Simulation summary

- face-centered cubic Cu: PET-OMat-S (machine-learned potential) GH 48.88 GPa, Young's modulus (Voigt–Reuss–Hill average) 131.8 GPa, elastic constant C11 177.8 GPa, elastic constant C12 128.8 GPa, elastic constant C44 77.42 GPa; vs experimental value: shear modulus 46 GPa (99.90% pure), Young's modulus 129.8 GPa (298 K, OFHC grade), C11 168.4 GPa (single crystal, 300 K), C12 122.1 GPa (fcc), C44 75 GPa (single crystal, 300 K)
- ScInO3 (scandium indium oxide) [R-3, No. 148]: MACE-MPA-0 (machine-learned potential) GH 57.46 GPa, Young's modulus (Voigt–Reuss–Hill average) 148.8 GPa, elastic constant C11 250.7 GPa, elastic constant C12 105.4 GPa, elastic constant C13 65.31 GPa, elastic constant C33 157.1 GPa
- MnCo3PbGe3 (manganese cobalt lead germanide) [R3, No. 146]: MACE-MPA-0 (machine-learned potential) GH 36.75 GPa, Young's modulus (Voigt–Reuss–Hill average) 98.31 GPa, elastic constant C11 160.2 GPa, elastic constant C12 73.32 GPa, elastic constant C13 73.41 GPa, elastic constant C33 148.2 GPa
- Cu7Al2Ga2 intermetallic [P-6m2, No. 187]: MACE-MPA-0 (machine-learned potential) GH 41.06 GPa, Young's modulus (Voigt–Reuss–Hill average) 109.6 GPa, elastic constant C11 190.3 GPa, elastic constant C12 100.0 GPa, elastic constant C13 48.78 GPa, elastic constant C33 220.3 GPa
- zinc-blende GaSb [F-43m]: PBE GH 28.16 GPa, Young's modulus (Voigt–Reuss–Hill average) 69.81 GPa, elastic constant C11 71.63 GPa, elastic constant C12 31.16 GPa, elastic constant C44 35.14 GPa, isotropic Poisson ratio (VRH) 0.239; vs experimental value: shear modulus 35.4 GPa (zincblende, isotropic polycrystal average), Young's modulus 85 GPa (polycrystal, 298 K), C11 88.39 GPa (single crystal, 298 K), C12 40.33 GPa (cubic, single crystal, 298 K), C44 43.16 GPa (298 K, ultrasonic wave velocities), Poisson's ratio 0.31 (zincblende)
- Al1 As2 In2 Sb1 [Cm, No. 8]: PET-OMAD-S (machine-learned potential) GH 25.03 GPa, Young's modulus (Voigt–Reuss–Hill average) 64.83 GPa, isotropic Poisson ratio (VRH) 0.295, Vickers hardness (empirical model) 3.780 GPa, vL (polycrystal) 4.076 km/s, transverse wave speed cT in a polycrystalline solid 2.198 km/s
- Mn6FeCu intermetallic [Pm-3, No. 200]: PET-OMat-S (machine-learned potential) GH 87.16 GPa, Young's modulus (Voigt–Reuss–Hill average) 210.2 GPa, elastic constant C11 285.5 GPa, elastic constant C12 35.70 GPa, elastic constant C44 68.28 GPa, isotropic Poisson ratio (VRH) 0.206
- CaMg2As2 (calcium magnesium arsenide) [P-3m1, No. 164]: PET-OMat-S (machine-learned potential) GH 35.25 GPa, Young's modulus (Voigt–Reuss–Hill average) 85.35 GPa, elastic constant C11 99.44 GPa, elastic constant C12 32.04 GPa, elastic constant C13 24.42 GPa, elastic constant C33 84.20 GPa
- CTiO4 [I41/amd]: MACE-MPA-0 (machine-learned potential) GH 106.1 GPa, Young's modulus (Voigt–Reuss–Hill average) 267.7 GPa
- Ba2ZrMnO6 (barium zirconium manganese oxide) [P4/mmm, No. 123]: PET-OMat-S (machine-learned potential) GH 87.35 GPa, Young's modulus (Voigt–Reuss–Hill average) 214.9 GPa, elastic constant C11 241.5 GPa, elastic constant C12 76.93 GPa, elastic constant C13 72.63 GPa, elastic constant C33 266.8 GPa
- Cd2 Hg2 S3 Se1 [R3m, No. 160]: Stillinger-Weber (force field) GH 29.93 GPa, Young's modulus (Voigt–Reuss–Hill average) 77.34 GPa, elastic constant C11 105.6 GPa, elastic constant C12 42.29 GPa, elastic constant C13 38.44 GPa, elastic constant C33 107.9 GPa
- B1 C7 K1 [Amm2, No. 38]: PET-OMAD-S (machine-learned potential) GH 66.03 GPa, Young's modulus (Voigt–Reuss–Hill average) 162.2 GPa, isotropic Poisson ratio (VRH) 0.228, vL (polycrystal) 9.916 km/s, transverse wave speed cT in a polycrystalline solid 5.884 km/s, Debye temperature from elastic constants 825.8 K
- NaCl-type GaAs: GFN1-xTB (tight binding) GH 20.76 GPa, Young's modulus (Voigt–Reuss–Hill average) 56.53 GPa, elastic constant C11 113.6 GPa, elastic constant C12 45.31 GPa, elastic constant C44 14.70 GPa, isotropic Poisson ratio (VRH) 0.362; vs experimental value: GaAs (F-43m): shear modulus 46.6 GPa, Young's modulus 116 GPa, Poisson's ratio 0.24
- CsNaPb2Cl6 [P4/mmm]: PET-OMat-S+D3(BJ) (machine-learned potential) GH 10.11 GPa, Young's modulus (Voigt–Reuss–Hill average) 25.99 GPa, elastic constant C11 51.32 GPa, elastic constant C12 7.09 GPa, elastic constant C13 4.81 GPa, elastic constant C33 46.44 GPa
- ScN (scandium nitride) [P6_3mc, No. 186], cell parameters taken from InN: PBEsol GH 51.97 GPa, Young's modulus (Voigt–Reuss–Hill average) 133.0 GPa, elastic constant C11 183.6 GPa, elastic constant C12 78.59 GPa, elastic constant C13 67.70 GPa
- Heusler MnCo2Si [Fm-3m]: PET-OMat-S (machine-learned potential) GH 96.44 GPa, Young's modulus (Voigt–Reuss–Hill average) 250.7 GPa, elastic constant C11 280.1 GPa, elastic constant C12 173.3 GPa, elastic constant C44 143.2 GPa, isotropic Poisson ratio (VRH) 0.300
- NbMoCo2 intermetallic [Cmmm, No. 65]: PET-OMat-S (machine-learned potential) GH 74.59 GPa, Young's modulus (Voigt–Reuss–Hill average) 200.8 GPa, isotropic Poisson ratio (VRH) 0.346, vL (polycrystal) 5.801 km/s, transverse wave speed cT in a polycrystalline solid 2.816 km/s, Debye temperature from elastic constants 395.3 K
- Al1 As4 Ga6 P3 [R3m, No. 160]: SevenNet-l3i5 (machine-learned potential) GH 33.23 GPa, Young's modulus (Voigt–Reuss–Hill average) 85.14 GPa, elastic constant C11 114.5 GPa, elastic constant C12 43.81 GPa, elastic constant C13 35.11 GPa, elastic constant C33 126.7 GPa
- Ca2TiMnO6 (calcium titanium manganese oxide) [P4/mmm, No. 123]: PET-OMat-S (machine-learned potential) (remark: not the ground state) GH 99.30 GPa, Young's modulus (Voigt–Reuss–Hill average) 245.9 GPa, elastic constant C11 299.4 GPa, elastic constant C12 81.45 GPa, elastic constant C13 83.60 GPa, elastic constant C33 314.0 GPa
- NbRu2Co intermetallic [P4/mmm, No. 123]: MACE-MPA-0 (machine-learned potential) GH 93.39 GPa, Young's modulus (Voigt–Reuss–Hill average) 249.5 GPa, elastic constant C11 326.1 GPa, elastic constant C12 198.1 GPa, elastic constant C13 218.9 GPa, elastic constant C33 359.4 GPa
- ordered Mg0.5Zn0.5Se [P3m1, No. 156]: MACE-MPA-0 (machine-learned potential) GH 19.84 GPa, Young's modulus (Voigt–Reuss–Hill average) 52.53 GPa, elastic constant C11 79.00 GPa, elastic constant C12 39.52 GPa, elastic constant C13 30.53 GPa, elastic constant C33 87.71 GPa
- MnCdSb2S2 [Pm]: SevenNet-l3i5 (machine-learned potential) GH 15.84 GPa, Young's modulus (Voigt–Reuss–Hill average) 40.55 GPa, isotropic Poisson ratio (VRH) 0.280, vL (polycrystal) 2.958 km/s, transverse wave speed cT in a polycrystalline solid 1.635 km/s, Debye temperature from elastic constants 193.0 K
- rock-salt SnS: PBE GH 32.73 GPa, Young's modulus (Voigt–Reuss–Hill average) 81.63 GPa, elastic constant C11 132.0 GPa, elastic constant C12 14.65 GPa, elastic constant C44 21.67 GPa, isotropic Poisson ratio (VRH) 0.247; vs experimental value: SnS (Pnma): shear modulus 14.5 GPa (ultrasonic pulse echo), Young's modulus 39.6 GPa (ultrasonic pulse echo), Poisson's ratio 0.251 (polycrystal, 97% dense, ultrasonic longitudinal and transverse speeds)
- AuMn intermetallic [Pm-3m, No. 221]: PET-OMat-S (machine-learned potential) (remark: not the ground state) GH 27.67 GPa, Young's modulus (Voigt–Reuss–Hill average) 76.27 GPa, elastic constant C11 113.0 GPa, elastic constant C12 100.2 GPa, elastic constant C44 64.69 GPa, isotropic Poisson ratio (VRH) 0.378
- RuRhAl2 [Fm-3m], on the lattice of RuCoAl2: PET-MAD-S 1.6 (machine-learned potential) GH 140.4 GPa, Young's modulus (Voigt–Reuss–Hill average) 359.1 GPa, elastic constant C11 432.4 GPa, elastic constant C12 189.2 GPa, elastic constant C44 154.6 GPa, isotropic Poisson ratio (VRH) 0.279
- Co2FeMg intermetallic [P4/mmm, No. 123]: EAM (force field) (remark: doubtful: it relaxed to a cell whose proportions differ from the given one's by over 8%) GH 36.24 GPa, Young's modulus (Voigt–Reuss–Hill average) 98.18 GPa, elastic constant C11 161.3 GPa, elastic constant C12 92.74 GPa, elastic constant C13 107.3 GPa, elastic constant C33 109.1 GPa
- TiSnO4 [Cmmm]: PBEsol GH 99.37 GPa, Young's modulus (Voigt–Reuss–Hill average) 257.3 GPa
- AgSn2As2 (silver tin arsenide) [R-3m, No. 166]: PET-MAD-S 1.6 (machine-learned potential) GH 10.71 GPa, Young's modulus (Voigt–Reuss–Hill average) 29.99 GPa, elastic constant C11 89.31 GPa, elastic constant C12 40.59 GPa, elastic constant C13 33.04 GPa, elastic constant C33 66.56 GPa
- C2 N3 Nb4 Ti1 [P-6m2, No. 187]: MACE-MPA-0 (machine-learned potential) GH 113.3 GPa, Young's modulus (Voigt–Reuss–Hill average) 306.1 GPa, elastic constant C11 546.3 GPa, elastic constant C12 259.1 GPa, elastic constant C13 207.2 GPa, elastic constant C33 629.6 GPa
- LiPtCu intermetallic [Imma, No. 74]: SevenNet-0 (machine-learned potential) GH 39.03 GPa, Young's modulus (Voigt–Reuss–Hill average) 104.7 GPa, isotropic Poisson ratio (VRH) 0.342, vL (polycrystal) 4.117 km/s, transverse wave speed cT in a polycrystalline solid 2.020 km/s, Debye temperature from elastic constants 271.7 K
- As1 Ga1 In1 P1 [Pmm2, No. 25]: PET-OMat-S (machine-learned potential) GH 33.53 GPa, Young's modulus (Voigt–Reuss–Hill average) 84.58 GPa
- 2H graphite (C): rVV10 GH 114.0 GPa, Young's modulus (Voigt–Reuss–Hill average) 275.0 GPa, total energy with respect to the diamond structure -150.6 meV per atom, isotropic Poisson ratio (VRH) 0.206; vs experimental value: shear modulus 9.7 GPa (graphite, polycrystal, 298 K, isotropic graphite, extrapolated to zero porosity), Young's modulus 1000 GPa (graphite, single crystal, whisker, tensile modulus along whisker axis), Poisson's ratio 0.31 (graphite, polycrystal, 298 K, isotropic graphite, extrapolated to zero porosity)